DFT results

Al3Co (Pm-3m), -2.4% [111] uniaxial strain / GGA-PBEsol / lattice parameter a: 3.750 Å / calculated density: 4.407 g/cm³ / mean NN distance: 2.624 Å / min. Co–1NN distance: 2.624 Å / maximum distance from Co to its first-shell neighbors: 2.679 Å / ⟨ε⊥⟩: 0.683 %
Li6SbFe5O12 (C2) / r²SCAN / computed band gap on the k-point mesh, which may exceed the true gap (0 if below 0.1 eV): 0.00 eV
pyrite-type ruthenium(IV) sulfide (Pa-3) / GGA-PBEsol / mh* (harmonic average over directions): 0.901 m₀
epsilon-hafnium(II) hydride (I4/mmm) / GGA-PBEsol / mean density of states in a window of roughly ±0.2 eV centred on EF: 0.182 states/eV per atom / mean carrier speed at the Fermi energy: 4.743 10⁵ m/s / direction-averaged ωp: 3.931 eV / Drude plasma frequency for light polarized in the basal plane: 3.884 eV / intraband plasma frequency ωp (E ∥ c): 4.023 eV / ρ0λ averaged over transport directions: 18.96 10⁻¹⁶ Ω m²
SnAlCoMn (F-43m) / PET-OMat-S (machine-learned potential) / V/N: 15.2 Å^3/atom
CoAlNi (P3m1) / GGA-PBEsol / computed band gap: 0.00 eV
AlCd (Fd-3m) / GGA-PBEsol (remark: without LO-TO splitting) / maximum zone-center phonon frequency (no LO-TO splitting): 164 cm-1
Mg3Se2S (Cmc21) / GGA-PBEsol / mh* (harmonic average over directions): 0.553 m₀
beta-tridymite silicon(IV) oxide (P63/mmc), (10-10) plane strained biaxially by -0.8% / GGA-PBE (remark: doubtful) / mh* (harmonic average over directions): 1.494 m₀
gold / EAM (force field) / V/N: 17.0 Å^3/atom [experiment: volume = 16.88 Å³/atom (293 K, diffraction)]
GaFe3 (Fm-3m), using the Fe3Si cell parameters / LDA / mean density of states in a window of roughly ±0.2 eV centred on EF: 0.867 states/eV per atom / mean carrier speed at the Fermi energy: 2.329 10⁵ m/s / spin polarisation near the Fermi level: -15.02 % / highest spin moment of any atom: 2.303 μ_B [experiment: unstrained GaFe3 (Fm-3m): ordered moment = 2.5 μB (for Fe)]
CuSbN2 (I-42d) / LDA / calculated density: 6.887 g/cm³ / mean NN distance: 2.024 Å / lattice parameter a: 4.657 Å
defect chalcopyrite mercury indium selenide / GGA-PBE / V/N: 29.8 Å^3/atom [experiment: volume = 28.00 Å³/atom (diffraction)]
VReTe4 (P-6m2), at 3 GPa / GGA-PBE / net magnetic moment μ: 0.19 μ_B/atom
3C-carborundum (F-43m), (111) plane strained biaxially by +1% / GFN1-xTB (tight binding) / V/N: 11.5 Å^3/atom [experiment: unstrained SiC (F-43m): volume = 10.35 Å³/atom (diffraction)]
Ti3SrBa2O9 (Cmmm), +1.6% [100] uniaxial strain / SevenNet-l3i5 (machine-learned potential) / V/N: 13.0 Å^3/atom